Formula & Symmetry & System & Theory & Remark & Result & experiment \\
\hline
GaCu2BS4 & I-42m, #121 & - & MACE-MPA-0 (machine-learned potential) & - & lowest optical phonon at the zone centre (negative if imaginary) 87.06 cm⁻¹ & - \\
MnCo2Ge & Fm-3m & at 7.5 GPa & optB88-vdW+SOC & - & calculated band gap 0.00 eV & MnCo2Ge (L21 Heusler, Fm-3m) at ambient pressure: band gap 0 eV (metallic, no gap) \\
ScIn intermetallic & P4/mmm, #123 & - & optPBE-vdW & - & density of states within about 0.4 eV of the Fermi level 0.891 states/eV per atom & - \\
SnPbSSe & R-3m, #166 & - & GGA-PBEsol & - & elastic constant C44 50.71 GPa; Poisson's ratio (Hill average) 0.263; longitudinal speed of sound in a polycrystal 3.785 km/s; transverse speed of sound in a polycrystal 2.146 km/s; elastic Debye temperature 239.9 K & - \\
lithium yttrium selenide LiYSe2 & P-3m1, #164 & - & BLYP & - & formation energy -1.85 eV/atom & - \\
cadmium scandium oxide CdSc2O4 & P-42m, #111 & on the lattice of CdGa2O4 & HSE & - & calculated smallest direct gap 4.624 eV & - \\
Al2SiS & I-42d & - & r²SCAN & - & hole mass (harmonic mean over directions) 0.597 m_e & - \\
Sc2Se2Te & Immm & - & GGA-PBEsol & - & lowest optical phonon at the zone centre (negative if imaginary) 48.14 cm⁻¹ & - \\
hafnium niobium nitride HfNbN2 & P-6m2, #187 & 1 + 1 superlattice & r²SCAN+SOC & doubtful: it includes the strain energy of another functional's geometry & formation energy -1.61 eV/atom & - \\
HgSbO2F & P21/m, #11 & on the lattice of CdSbO2F & rVV10 & - & mean distance to the nearest neighbour 2.116 Å; mean distance from the Hg site to its 4 nearest neighbours 2.296 Å & - \\
SnIn2Br2I2 & C2/m, #12 & - & GGA-PBEsol & doubtful & static dielectric constant 33.1 & - \\
barium strontium gallium germanide BaSrGaGe & Amm2, #38 & - & LDA & - & density of states within about 0.2 eV of the Fermi level 0.627 states/eV per atom; mean Fermi velocity 2.503 10⁵ m/s & - \\
sodium niobium telluride NaNbTe2 & P-6m2, #187 & - & GGA-PBEsol & - & volume 24.9 Å³/atom & - \\
vanadium tungsten carbide V2WC2 & R3m, #160 & - & HSE & - & formation energy -0.44 eV/atom & - \\
platinum copper germanide Pt3Cu2Ge & Cmmm, #65 & - & MACE-MPA-0 (machine-learned potential) & - & formation energy -0.27 eV/atom & - \\
InMoO4F & C2/m & +3% uniaxial strain along [001], other dimensions held & r²SCAN & - & calculated band gap 4.37 eV & - \\
scandium selenide Sc2Se3 & P-3m1, #164 & - & r²SCAN+rVV10 & - & volume 24.6 Å³/atom & - \\
Al5P2As3 & C2, #5 & - & r²SCAN+D4 & doubtful: it includes the strain energy of another functional's geometry & formation energy -0.66 eV/atom & - \\
Cd5STe4 & Imm2, #44 & - & N12 & - & volume 32.4 Å³/atom & - \\
NiSn intermetallic & P21/m, #11 & on the lattice of CuSn & HSE & without LO-TO splitting & highest zone-center phonon frequency 183 cm-1 & - \\
PtAg3 intermetallic & Pm-3m, #221 & +2% uniaxial strain along [001] & MACE-MPA-0 (machine-learned potential) & - & lowest optical phonon at the zone centre (negative if imaginary) 94.51 cm⁻¹ & - \\
InSbSe3 & Cmc21, #36 & - & r²SCAN+D3(BJ) & - & mean electron effective mass 0.28 m_e & - \\
SrPdH2 & R-3m & on the lattice of BaPdH2 & vdW-DF-cx & - & lowest optical phonon at the zone centre (negative if imaginary) 72.73 cm⁻¹ & - \\
Li2MgZnN2 & R3m & - & r²SCAN & - & hole mass (harmonic mean over directions) 0.525 m_e & - \\